DFT results

- θ-Al2O3 (C2/m): HSE06@PBE computed minimum direct band gap 6.793 eV [lab value: Al2O3 (hR10, R-3c): band gap = 8.7 eV (ceramic, >99% purity)]
- MgGeO3 ilmenite, (0001) surface plane, 18.6 Å slab: HSE06@PBE computed minimum direct band gap 5.396 eV [lab value: bulk MgGeO3 (Pbca): optical gap = 5.68 eV (polycrystal, 295 K, diffuse reflectance)]
- CdSb-type ZnAs, (0 1 0) surface plane, 3.7 Å slab: HSE06@PBE computed minimum direct band gap 1.914 eV
- ZnCl2 (Pna21), (1 0 0) surface plane, 9.6 Å slab: HSE06@PBE computed minimum direct band gap 4.764 eV
- HfTiSe4 (P21/m): RPBE computed minimum direct band gap 0.375 eV
- InGaSb2 (P3m1), (11-20) surface, 6.8 Å film: vdW-DF-cx computed minimum direct band gap 0.983 eV [lab value: bulk Ga0.5In0.5Sb (alloy, F-43m): band gap = 0.34 eV]
- α-cristobalite GeO2 (P41212), (0 0 1) surface plane, 7.3 Å slab: PBEsol computed minimum direct band gap 2.106 eV [lab value: bulk GeO2 (rutile, P42/mnm): band gap = 4.68 eV]
- GeS2 (P3221), (10-11) surface plane, 8.0 Å slab: HSE06 computed minimum direct band gap 1.615 eV